Formula & Symmetry & Case & Method & Remark & Result & measured \\
\hline
Ga5As2Sb3 & R3m & Ge substituting for Ga (site 4 of 5), 20% Ge & DFT-LDA & - & density of states within about 0.4 eV of the Fermi energy 0.262 states/eV per atom & - \\
Ti2CoCuSb2 & R3m & (11-20) surface, 4.2 Å film & r2SCAN meta-GGA & - & WF 4.34 eV & - \\
trigonal Cd3SSeTe(11-20) slab & P3m1 & 4.3 Å thick & HSE06 hybrid DFT & - & electron affinity χ 3.29 eV & - \\
ordered Sc$_{0.5}$Al$_{0.5}$N & C2/m & $\mathrm{Ge_{Al}}$ defect (site 2 of 2), 1/6 substitution & DFT (PBE) & - & cell length a 15.92 Å; cell length b 3.059 Å; lattice parameter c 5.356 Å; ⟨d$_{NN}$⟩ (dopant site, 6-fold coordination) 2.165 Å; per-atom volume change ΔV/V$_{0}$ 1.298 % & - \\
SnPbSi6 & R3m & - & DFT (PBE) & - & heat of formation 0.23 eV atom⁻¹ & - \\
antiperovskite Sr$_{3}$SnO & - & - & MACE-MPA-0 (machine-learned potential) & - & average volume per atom 27.5 Å³/atom & - \\
GaAl2AsSb2 & P3m1 & (11-20) surface, 8.6 Å film & HSE06@PBE & - & electron affinity χ 3.80 eV & - \\
LaYO$_{3}$ & P3m1 & $\mathrm{N_{O}}$ defect (site 7 of 9), N doping level: 11.1% & r²SCANh & doubtful: the moment doesn't fit the electron count, so bands are partly filled on this k-mesh & calculated largest gap near E$_{F}$ 3.699 eV; calculated HOMO-LUMO gap 0.000 eV; total magnetization of the cell 0.500 Bohr magnetons; maximum atom-resolved spin moment 0.337 Bohr magnetons & - \\
CrAu$_{4}$ (110) surface & I4/m & 4.6 Å thick film & r2SCAN meta-GGA & - & calculated VBM–CBM gap 0.00 eV & - \\
cubic BAs (110) surface & F$\bar{4}$3m & 20.4 Å thick film & DFT (PBE) & - & IP 5.06 eV & - \\
ordered ZrPtSi$_{0.5}$Ge$_{1.5}$ & Pmm2 & - & DFT (PBE) & doubtful: it includes the strain energy of another functional's geometry & heat of formation -0.57 eV atom⁻¹ & - \\
GaAlNAs (11$\bar{2}$0) surface & R3m & 7.1 Å thick film & DFT (PBEsol) & - & calculated VBM–CBM gap 0.41 eV & - \\
TaWS4 & P-6m2 & - & DFT (PBE) & - & density of states within about 0.4 eV of the Fermi energy 0.326 states/eV per atom & - \\
ZrTiC2 & R-3m & (11-20) surface, 6.4 Å film & DFT (PBE) & - & ⟨d$_{NN}$⟩ 2.066 Å; slab thickness d between the centres of the outermost atoms 4.769 Å; shortest interatomic distance 2.020 Å & - \\
CaF2-type NiSi$_{2}$ (110) surface & - & 11.4 Å thick film & revPBE & - & WF 4.43 eV & NiSi2 (Fm-3m): work function 5.03 eV \\
NaBiSSe (11$\bar{2}$0) surface & R3m & 6.2 Å thick film & DFT (PBE) & - & ⟨d$_{NN}$⟩ 2.694 Å; slab thickness d between the centres of the outermost atoms 4.210 Å; shortest interatomic distance 2.466 Å & - \\
NbWSe$_{2}$Te$_{2}$ & P$\bar{6}$m2 & $\mathrm{Sb_{W}}$ defect, 1/4 substitution & optB88-vdW & - & density of states within about 0.4 eV of the Fermi energy 0.634 states/eV per atom & - \\
vacancy-ordered double perovskite rubidium hexachloroplatinate(IV) & - & Se_Cl center, doped with 4.17% selenium & PBEsol0 & - & calculated HOMO-LUMO gap 2.048 eV; total magnetization of the cell 1 Bohr magnetons; maximum atom-resolved spin moment 0.536 Bohr magnetons & - \\
CrNbO$_{4}$ (100) surface & I$\bar{4}$m2 & 3.9 Å thick film & DFT (PBEsol) & - & maximum atom-resolved spin moment 2.210 Bohr magnetons & - \\
HfO$_{2}$ (100) surface & P4$_{2}$/nmc & 16.0 Å thick film & DFT (PBE) & - & electron affinity χ 1.78 eV & HfO2 (phase not stated): electron affinity 2.5 eV \\
HfZrO4 & I41/a & neutral Zr interstitial, 24-atom cell & DFT (PBE) & - & calculated largest gap near E$_{F}$ 1.750 eV; calculated HOMO-LUMO gap 0.730 eV & - \\
TiNb$_{7}$N$_{8}$ & Pmm2 & - & PET-OMat-S (machine-learned potential) & - & heat of formation -1.15 eV atom⁻¹ & - \\
Ti$_{5}$Se$_{4}$ & I4/m & neutral $\mathrm{C_{i}}$ defect, 27-atom simulation cell & r²SCAN+rVV10 & - & density of states within about 0.4 eV of the Fermi energy 0.631 states/eV per atom & - \\
AuCuSn2 & P312 & (11-20) surface, 11.0 Å film & r2SCAN meta-GGA & - & WF 4.44 eV & - \\
ordered W$_{0.5}$Mo$_{0.5}$GeSi & Amm2 & neutral $\mathrm{W_{Mo}}$ defect, 36 atoms per supercell, pure elements as reference & r2SCAN meta-GGA & - & E$_{form}$ 0.59 eV & - \\
TiCrFe$_{2}$S$_{4}$ & P2/m & - & DFT-LDA & doubtful: it includes the strain energy of another functional's geometry & alloy formation enthalpy from the P$\bar{3}$m1 parent compounds TiFeS$_{2}$ and CrFeS$_{2}$ -1.817 meV/atom & - \\
GaAlO$_{3}$ & Cm & - & DFT (PBEsol) & - & cell length a 12.04 Å; cell length b 2.984 Å; lattice parameter c 5.738 Å; theoretical density 4.804 g/cm³; ⟨d$_{NN}$⟩ 1.827 Å; conventional unit-cell parameter β 103.9 degrees & - \\
α-SnSe & Pnma & sheet, 4 layers & rev-vdW-DF2 & - & electron affinity χ 3.86 eV & SnSe (orthorhombic (GeS-type, Pnma)): electron affinity 4.03 eV ((100) face, photoemission plus optical absorption) \\
Cd2STe & Pmn21 & - & DFT (PBEsol) & - & heat of formation -0.47 eV atom⁻¹ & - \\
GaTe & - & neutral $\mathrm{Te_{Ga}}$ defect in a sheet, 36-atom simulation cell, biaxially strained in-plane by +2.4% & DFT-LDA & - & total magnetization of the cell 1 Bohr magnetons; maximum atom-resolved spin moment 0.345 Bohr magnetons & - \\
TaVS$_{4}$ & P$\bar{6}$m2 & $\mathrm{Nb_{Ta}}$ defect, 1/4 substitution & PBE+D3(BJ) & - & density of states within about 0.4 eV of the Fermi energy 0.535 states/eV per atom; spin polarization near the Fermi level -14.02 %; total magnetization of the cell 3.724 Bohr magnetons; maximum atom-resolved spin moment 0.813 Bohr magnetons & - \\
CoCu (11$\bar{2}$0) surface & P$\bar{6}$m2 & 4.9 Å thick film & PW91 & - & net magnetic moment μ 0.88 μ_B/atom & - \\